First-principles data

CuPt-ordered GaAlAs2 (R3m) by AM05 => bulk modulus 70 GPa
half-Heusler AuMgSn (F-43m) by PBEsol => bulk modulus 75 GPa
Fe2OSe (P4/mmm) by rVV10 (remark: not the ground state) => bulk modulus 74 GPa
RbLiS (P63/mmc) by PET-OMAD-S+D3(BJ) (machine-learned potential) => bulk modulus 30 GPa
2H-zinc(II) sulfide by Stillinger-Weber (force field) => bulk modulus 80 GPa; vs expt.: bulk modulus 76.4 GPa (single crystal)
BaTaO3 (barium tantalum oxide) (Pm-3m) by MACE-MPA-0 (machine-learned potential) => bulk modulus 162 GPa
MgSnAl4O8 (magnesium tin aluminum oxide) (F-43m) by SevenNet-l3i5 (machine-learned potential) => bulk modulus 166 GPa
ordered Ta0.25Nb0.75O2 (C2/m) by MACE-MPA-0 (machine-learned potential) => bulk modulus 229 GPa
Na2SiO3 (disodium metasilicate) (Cmc2_1) by PBE => bulk modulus 61 GPa
Cr2WVN4 (chromium tungsten vanadium nitride) (P3m1) by MACE-MPA-0 (machine-learned potential) => bulk modulus 270 GPa
Zr2As3NS12 (Pm) by PET-MAD-S 1.6 (machine-learned potential) => bulk modulus 21 GPa
ordered Zr0.5Ti0.5I4 (P2) by PET-OMAD-S+D3(BJ) (machine-learned potential) => bulk modulus 19 GPa
InBPSb (Pmm2) by MACE-MPA-0 (machine-learned potential) (remark: doubtful: the cell is unstable against strain in DFT) => bulk modulus 53 GPa
4H-carborundum by PET-MAD-S 1.6 (machine-learned potential) => bulk modulus 206 GPa; vs expt.: bulk modulus 220 GPa (4H, 300 K, adiabatic, from measured elastic constants)
GaAl4PAs4 (R3m) by PBE => bulk modulus 69 GPa
K2ThF6 (P-62m) by r2SCAN => bulk modulus 50 GPa